{"formula": "SiNb2N3", "sg": "P-3m1, #164", "case": "-2.4% biaxial strain in the (0001) plane", "xc": "PBE", "volume [Å³/atom]": 9.5}
{"formula": "SiAl7", "sg": "P4/mmm", "xc": "PET-OMAD-S (machine-learned potential)", "elastic constant C44 [GPa]": 35.66}
{"formula": "Tl2FeF5", "sg": "C2/c, #15", "xc": "PBE+U", "net moment [μB/atom]": 0.00}
{"formula": "molybdenum ditelluride (MoTe2)", "sg": "P21/m, #11", "xc": "WC", "density of states within about 0.4 eV of the Fermi level [states/eV per atom]": 0.365}
{"formula": "Li2ZnTiH8", "sg": "P-1, #2", "xc": "PBEsol", "volume [Å³/atom]": 8.2}
{"formula": "Cs4PdNiAs4", "sg": "C2/m, #12", "xc": "PBE", "remark": "doubtful: it includes the strain energy of another functional's geometry", "energy of formation [eV/atom]": -0.46}
{"formula": "lonsdaleite (C)", "sg": "P63/mmc", "xc": "PBE0@PBE", "theoretical band gap [eV]": 5.05, "experiment": "C (phase not stated): band gap = 5.48 eV (extrapolated to 0 K)"}
{"formula": "Co3PdPt2", "sg": "P3m1, #156", "case": "on the lattice of Co3PdNi2", "xc": "PBE", "density of states within about 0.2 eV of the Fermi level [states/eV per atom]": 0.907, "spin polarisation near the Fermi level [%]": -52.63, "largest spin moment on one atom [μB]": 1.839}
{"formula": "GePb4C5", "sg": "R3m, #160", "xc": "PET-MAD-S 1.6 (machine-learned potential)", "remark": "doubtful: it includes the strain energy of another functional's geometry", "energy of formation [eV/atom]": 1.37}
{"formula": "ZrGeO4", "sg": "I-4m2", "case": "at 4 GPa", "xc": "PBE", "hole mass (harmonic mean over directions) [m_e]": 4.822}
{"formula": "WMoSTe3", "sg": "Pmc21", "case": "+1% biaxial strain in the (001) plane", "xc": "vdW-DF-cx", "mean electron mass [m_e]": 0.62}
{"formula": "antifluorite potassium telluride", "xc": "r²SCAN+D3(BJ)", "volume [Å³/atom]": 44.5, "experiment": "volume = 45.15 Å³/atom (diffraction)"}